First-principles data

Q: What does GGA-PBE give for HfTiFe2H2 [Amm2] (+0.8% biaxial strain in the (001) plane) (remark: doubtful)?
A: The max. atomic spin moment m_s is 0.216 μ_B.

Task: estimate the PBE+U result for ramsdellite MnO2 [Pnma] (-3% biaxial strain in the (001) plane).
Answer: max. atomic spin moment m_s 2.825 μ_B
When unstrained MnO2 (rutile, P42/mnm) is measured, the ordered moment is 2.34 μB (for Mn, neutron scattering).

Q: What does PBE+U give for AgCoSiO₄ [C222₁, No. 20]?
A: The max. atomic spin moment m_s is 3.050 μ_B.

Task: estimate the r2SCAN meta-GGA result for EuIn₂SiGe [I4mm, No. 107].
Answer: max. atomic spin moment m_s 6.517 μ_B

Task: estimate the RPBE result for an ultrathin sheet of MnBi₂Se₄.
Answer: max. atomic spin moment m_s 4.232 μ_B

Q: What does HSE06 hybrid DFT give for MgMnTe₂ [P-4m2, No. 115] (remark: not the ground state)?
A: The max. atomic spin moment m_s is 4.478 μ_B.

Q: What does DFT-LDA give for MnO [I-4m2] (-1.5% biaxial strain in the (001) plane)?
A: The max. atomic spin moment m_s is 3.282 μ_B, the E_strain is 2.137 meV/atom and the average of the two in-plane principal stresses (tension taken as positive) is -1.964 GPa.
When unstrained MnO (Fm-3m) is measured, the ordered moment is 5 μB (for Mn, neutron diffraction).

Q: What does RPBE give for MgMnF₄ [Cmmm, No. 65] (ε_[010] = +3%, uniaxial)?
A: The max. atomic spin moment m_s is 4.677 μ_B, the E_strain is 4.956 meV/atom and the stress along the uniaxial loading direction (positive for tension) is 3.817 GPa.

Task: estimate the rev-vdW-DF2 result for MnNiCl2I2 [Cm] (+0.8% uniaxial strain along [001]).
Answer: max. atomic spin moment m_s 4.352 μ_B, E_strain 0.170 meV/atom and stress along the uniaxial loading direction (positive for tension) 0.344 GPa

Q: What does GGA-PBE give for MnNi₃ [P4/mmm, No. 123] (ε_[001] = +0.8%, uniaxial)?
A: The max. atomic spin moment m_s is 2.918 μ_B, the E_strain is 0.308 meV/atom and the stress along the uniaxial loading direction (positive for tension) is 1.134 GPa.
When unstrained MnNi3 (Pm-3m) is measured, the ordered moment is 3.2 μB (for Mn, ordered alloy).

Q: What does PBE+U give for CaFeV3O10 [P-1]?
A: The max. atomic spin moment m_s is 4.210 μ_B.

Task: estimate the GGA-PBEsol result for Mn₃Sn [P6₃/mmc, No. 194] (-0.5% equibiaxial strain in (0001)).
Answer: max. atomic spin moment m_s 1.651 μ_B, E_strain 0.857 meV/atom and average of the two in-plane principal stresses (tension taken as positive) -1.822 GPa
When unstrained Mn3Sn (P63/mmc) is measured, the ordered moment is 3 μB (for Mn, by neutron diffraction).

Task: estimate the PBE+U result for Li₂VF₆ [P4₂/mnm, No. 136].
Answer: max. atomic spin moment m_s 0.990 μ_B

Task: estimate the GGA-PBEsol result for Mn₂OSe [P-4m2, No. 115] (+1% equibiaxial strain in (001)).
Answer: max. atomic spin moment m_s 3.284 μ_B, E_strain 0.955 meV/atom and average of the two in-plane principal stresses (tension taken as positive) 1.034 GPa

Task: estimate the LDA+U result for 9R-BaMnO3 [R-3m] (remark: not the ground state).
Answer: max. atomic spin moment m_s 2.964 μ_B
As measured, BaMnO3 (P63/mmc) has an ordered moment of 1.31 μB (for Mn, 1.7 K, neutron powder diffraction).

Q: What does GGA-PBE give for SrMnCu₈Ga₄ [I4/mcm, No. 140]?
A: The max. atomic spin moment m_s is 3.370 μ_B.